Simulation summary

At the r2SCAN level, AgSi2BO6 (C2/c) (at 300 K) shows a median heat-carrier speed in the least thermally conductive direction of 1.9 km/s and a median phonon lifetime (heat-carrying modes, minimum-κ direction) of 1.0 ps.
According to r2SCAN, Li2ZnGeO4 (Pc) has an elastic constant C46 of 1.0 GPa.
At the r2SCAN+rVV10 level, Rb2AgTaS4 (Fddd) shows a phonon free energy at 50 K of 29 meV/atom, a phonon free energy at 100 K of 22 meV/atom, a phonon free energy at 200 K of -4 meV/atom, a phonon free energy at 298 K of -41 meV/atom, a phonon free energy at 600 K of -195 meV/atom and a phonon free energy at 1000 K of -459 meV/atom.
At the r2SCAN+SOC level, hole carriers in Pb₂O(OH)I (C2/m, monoclinic) shows a Seebeck coefficient (1e+18 cm⁻³ doping, 600 K) of 706 μV K⁻¹, a Seebeck coefficient (1e+19 cm⁻³ doping, 600 K) of 508 μV K⁻¹, a Seebeck coefficient (1e+20 cm⁻³ doping, 600 K) of 310 μV K⁻¹ and a Seebeck coefficient (1e+21 cm⁻³ doping, 600 K) of 118 μV K⁻¹.
At the HSE06+SOC level, conduction electrons in LiLa₄AuO₈ (Cmmm, orthorhombic) shows a maximum PF/τ at 300 K of 9.4 ×10¹⁰ W/(m K² s), a maximum PF/τ at 600 K of 18 ×10¹⁰ W/(m K² s) and a maximum PF/τ at 900 K of 25 ×10¹⁰ W/(m K² s).
Measurements on Bi2Se3 (R-3m) find a bulk modulus of 53 GPa (rhombohedral tetradymite, 300 K, high-pressure powder XRD). According to r2SCAN+rVV10, rhombohedral Bi2Se3 (R-3m) has a wavenumber shift per unit pressure of the highest-lying mode of 3.1 cm-1/GPa, a Grüneisen parameter of the highest-frequency mode of 0.53, a lowest mode Grüneisen parameter γ_i, excluding modes below 50 cm-1 of 0.2 and an elastic bulk modulus of 31 GPa.
According to r2SCAN, BaSr₂MgSi₂O₈ (P3̄m1, trigonal) has a maximum polar-mode LO frequency ω_LO of 1078 cm^-1.
According to r2SCAN, Cu₂ZnO₃ (Pmmn, orthorhombic) has an RMS atomic displacement (O, a axis, 298 K) of 0.076 Å, a √⟨u_b²⟩ of O at 298 K of 0.088 Å and an O c-axis RMS displacement at 298 K of 0.109 Å.
At the r2SCAN level, Cu₂In₂SiS₆ (Cc, monoclinic) (remark: without LO-TO splitting) shows a highest-frequency Γ mode without LO–TO splitting of 580 cm^-1.
According to r2SCAN, NaGe2N3 (Cmc21) (at 600 K) has a median free path of the heat carriers of 71 nm, a median phonon group velocity (heat-carrying modes) of 3.8 km/s and a median relaxation time τ of the heat carriers of 17 ps.
At the r2SCAN and r2SCAN+rVV10 level, ZrMo2O8 (P-31c) (remark: has imaginary modes) shows an ε_inf of 3.91, an ionic dielectric constant of 8.63, a refractive index of 1.98, an optical anisotropy Δn of 0.139, a normal-incidence reflectance below the band gap of 0.108 and an electronic polarisability of 19.8 Å³ per formula unit.
According to HSE06+SOC, SrAg₂SiSe₄ (I222, orthorhombic) has a ratio of a-axis electrical conductivity to relaxation time at 600 K without doping of 0.00028 ×10¹⁸ per Ω m s, a ratio of a-axis electrical conductivity to relaxation time at 900 K without doping of 0.012 ×10¹⁸ per Ω m s, a ratio of b-axis electrical conductivity to relaxation time at 600 K without doping of 0.00018 ×10¹⁸ per Ω m s, a ratio of b-axis electrical conductivity to relaxation time at 900 K without doping of 0.0076 ×10¹⁸ per Ω m s, an intrinsic c-axis conductivity per unit relaxation time (σ_c/τ) at T = 600 K of 0.00011 ×10¹⁸ per Ω m s and an intrinsic c-axis conductivity per unit relaxation time (σ_c/τ) at T = 900 K of 0.0046 ×10¹⁸ per Ω m s.
At the HSE06+SOC level, AgAlSnTe₄ (I4̄, tetragonal) shows a ratio of a-axis electrical conductivity to relaxation time at 600 K without doping of 0.00020 ×10¹⁸ per Ω m s, a ratio of a-axis electrical conductivity to relaxation time at 900 K without doping of 0.0086 ×10¹⁸ per Ω m s, an intrinsic c-axis conductivity per unit relaxation time (σ_c/τ) at T = 600 K of 0.00021 ×10¹⁸ per Ω m s and an intrinsic c-axis conductivity per unit relaxation time (σ_c/τ) at T = 900 K of 0.0098 ×10¹⁸ per Ω m s.
At the r2SCAN+SOC level, NaCuTiS3 (Pnma) (remark: The undoped crystal's own electrons and holes change the coefficient by 10 μV/K or more up to 10¹⁸ per cm³ at 300 K, up to 10²⁰ at 600 K and up to 10²⁰ at 900 K, and the second set's often at heavier doping and lower temperature too. Those values hang on the gap, and on giving electrons and holes the same relaxation time. r2SCAN usually makes a gap too narrow. HSE06 gives these bands a gap of 0.96 eV) shows a S_undoped(300 K) with DOS scattering of 269 μV K⁻¹, a S_undoped(600 K) with DOS scattering of 134 μV K⁻¹ and a S_undoped(900 K) with DOS scattering of 93 μV K⁻¹.
At the r2SCAN+rVV10 and HSE06 level, CsCuUSe₃ (Cmcm, orthorhombic) shows a maximum polar-mode LO frequency ω_LO of 228 cm^-1.
According to r2SCAN+U, Ba₂CaCuMn₂F₁₄ (C2/c, monoclinic) has a phonon cut-off frequency ν_max of 658 cm^-1, a frequency of the uppermost LO branch as q → 0 of 658 cm^-1, a ⟨ω_ph⟩ of 257 cm^-1, a Debye characteristic temperature from the first moment of the phonon spectrum of 493 K, a largest gap in the vibrational density of states (VDOS) of 32 cm^-1 and a zero-point energy correction of 47.8 meV/atom.
According to r2SCAN, Cd₂Ge₂AsP₃ (C2, monoclinic) has a slope of E_g(T) at T = 300 K of -0.29 meV/K, a ΔE_g(ZPR) of -67 meV, a band-gap renormalisation ΔE_g at T = 300 K of -118 meV, a change in band gap from 0 to 300 K of -51 meV and an isotropic average of the electronic dielectric tensor of 11.50.
According to r2SCAN+SOC, conduction electrons in YbZn₂As₂ (P3̄m1, trigonal) (remark: The undoped crystal's own electrons and holes change the coefficient by 10 μV/K or more up to 10²⁰ per cm³ at 300 K, up to 10²¹ at 600 K and up to 10²¹ at 900 K, and the second set's often at heavier doping and lower temperature too. Those values hang on the overlap, and on giving electrons and holes the same relaxation time. r2SCAN can close a real gap. HSE06 gives these bands a gap of 0.55 eV) has a Seebeck coefficient (1e+18 cm⁻³ doping, 900 K) of -82 μV K⁻¹, a Seebeck coefficient (1e+19 cm⁻³ doping, 900 K) of -82 μV K⁻¹, a Seebeck coefficient (1e+20 cm⁻³ doping, 900 K) of -81 μV K⁻¹ and a Seebeck coefficient (1e+21 cm⁻³ doping, 900 K) of -73 μV K⁻¹.
According to r2SCAN, Mg2GaPN4 (Pmn21) (at 300 K) has a κ_L along a in a single 100 nm grain of 19 W/m·K, a κ_L along b in a single 100 nm grain of 11 W/m·K and a grain-interior phonon thermal conductivity parallel to c at 100 nm grain size of 17 W/m·K.
According to r2SCAN, NaSi₂N₃ (Cmc2₁, orthorhombic) (T = 600 K) has an a-axis lattice thermal conductivity of 16 W/m·K, a lattice thermal conductivity along the b axis of 17 W/m·K and a c-axis lattice thermal conductivity of 19 W/m·K.
According to HSE06+SOC, hole carriers in MgS₂ (Pa3̄, cubic) has a Seebeck coefficient (1e+18 cm⁻³ doping, 900 K) of 763 μV K⁻¹, a Seebeck coefficient (1e+19 cm⁻³ doping, 900 K) of 564 μV K⁻¹, a Seebeck coefficient (1e+20 cm⁻³ doping, 900 K) of 366 μV K⁻¹ and a Seebeck coefficient (1e+21 cm⁻³ doping, 900 K) of 173 μV K⁻¹.
At the r2SCAN+rVV10 level, Cs2CaEuBi2 (P-4m2) shows a Cs c-axis RMS displacement at 298 K of 0.164 Å, a Cs RMS displacement ⊥ c at 298 K of 0.201 Å, a Ca c-axis RMS displacement at 298 K of 0.152 Å, a Ca RMS displacement ⊥ c at 298 K of 0.128 Å, a Eu c-axis RMS displacement at 298 K of 0.153 Å and a Eu RMS displacement ⊥ c at 298 K of 0.126 Å.
At the r2SCAN+rVV10 level, MgAl₂TeSe₃ (P1, triclinic) (T = 300 K) shows an a-axis lattice thermal conductivity of 6.4 W/m·K, a lattice thermal conductivity along the b axis of 6.6 W/m·K and a c-axis lattice thermal conductivity of 8.5 W/m·K.
According to r2SCAN, Th₃P₄ (I4̄3d, cubic) (T = 600 K) has a phonon frequency below which 50% of the heat is carried for a grain size of 100 nm of 61 cm^-1 and a phonon frequency below which 90% of the heat is carried for a grain size of 100 nm of 118 cm^-1.